Calculations on Ca$_{2}$ZrSnO$_{6}$ (space group P2$_{1}$/c) with DFT-PBE yield a density of 4.94 g/cm³, an energy above competing phases of 1 meV/atom and a cohesive energy of 5.96 eV/atom. Calculations on Ba$_{2}$LaBiSe$_{2}$ (space group I4/mmm) with DFT-PBE yield a volume of 36.8 Å³ per atom. With optB86b-vdW, we obtain for SnF4 (space group I4/mmm) a net magnetic moment of 0.00 μB per atom. With hybrid DFT (HSE06), we obtain for Ni$_{2}$Mn$_{3}$O$_{8}$ (space group C2/m) a computed band gap of 3.00 eV. Calculations on LiRhF$_{6}$ (space group R$\bar{3}$) with DFT (r2SCAN) yield a density of 3.87 g/cm³, an energy above competing phases of -27 meV/atom and a cohesive energy of 3.55 eV/atom. With DFT (r2SCAN), we obtain for Ca$_{2}$VN$_{3}$ (space group C2/c) a formation energy of -1.41 eV per atom. Calculations on K3Au5Si2 (space group P-3m1) with DFT (r2SCAN) yield a net magnetic moment of 0.00 μB per atom. With DFT (r2SCAN), we obtain for TiFeH$_{3}$ (space group P4mm) a density of 5.07 g/cm³, an energy above competing phases of 135 meV/atom, a cohesive energy of 3.46 eV/atom and a states at Fermi level of 0.29 per eV per atom. Calculations on NiAl(OH)$_{6}$ (space group P1) with r²SCAN+U+rVV10 yield a volume of 6.6 Å³ per atom. Calculations on CdXe$_{2}$Br$_{2}$ (space group R$\bar{3}$m) with r²SCAN+D4 yield a density of 4.46 g/cm³ and an energy above competing phases of 17 meV/atom. Calculations on KTaI$_{6}$ (space group F$\bar{4}$3m) with hybrid DFT (HSE06) yield a computed band gap of 1.67 eV. With hybrid DFT (HSE06), we obtain for KSbO$_{2}$ (space group C2/c) a computed band gap of 2.93 eV. Calculations on Mg$_{3}$Nb$_{4}$O$_{13}$ (space group P$\bar{1}$) (no spin) with DFT (r2SCAN) yield a formation energy of -2.87 eV per atom. Calculations on Ta$_{11}$Re$_{2}$Os$_{3}$Se$_{2}$ (space group P4mm) with r²SCAN+rVV10 yield a density of 16.59 g/cm³, an energy above competing phases of 97 meV/atom, a cohesive energy of 8.12 eV/atom and a states at Fermi level of 0.55 per eV per atom. With DFT (r2SCAN), we obtain for RbZr$_{2}$HTe$_{2}$ (space group P4/mmm) a volume of 26.8 Å³ per atom. With hybrid DFT (HSE06), we obtain for SrMg$_{2}$Br$_{6}$ (space group P$\bar{3}$1m) a computed band gap of 5.50 eV. With DFT (r2SCAN), we obtain for CaMn$_{2}$Ga$_{2}$ (space group C2/m) a volume of 19.2 Å³ per atom. Experiment gives PbBiO2Cl (alloy, I4/mmm) a band gap of 2.55 eV (optical absorption edge). With hybrid DFT (HSE06), we obtain for PbBiO2Cl (space group I4mm) a computed least direct gap of 2.85 eV. With DFT (r2SCAN), we obtain for LiBaMg$_{3}$ (space group C2) a formation energy of -0.05 eV per atom. With DFT (r2SCAN), we obtain for Cs4Na2Ir2O9 (space group Fmmm) a largest atomic moment of 0.85 μB, a magnetisation of 0.03 T, a size of the spin polarisation at Fermi level of 0.0 % and a lead of parallel spins over the best other order of -6 meV per magnetic atom. With DFT (r2SCAN), we obtain for LaFeAs$_{2}$ (space group P2$_{1}$/m) (remark: the magnetic order is undecided) a net magnetic moment of 0.76 μB per atom. Calculations on Gd$_{3}$PdAl$_{5}$ (space group P$\bar{6}$2m) with DFT-PBE yield a largest atomic moment of 7.03 μB, a magnetisation of 0.43 T, a size of the spin polarisation at Fermi level of 1 % and a lead of parallel spins over the best other order of -9 meV per magnetic atom. As measured, KAg(CN)2 (P-31c) has a formation enthalpy of -16.3 kJ/mol (298.15 K). Calculations on KAg(CN)$_{2}$ (space group P$\bar{3}$1m) with DFT (r2SCAN) yield a formation energy of -0.05 eV per atom. Calculations on Ti$_{5}$O$_{7}$Cl$_{6}$ (space group C2) with DFT (r2SCAN) yield a formation energy of -2.64 eV per atom.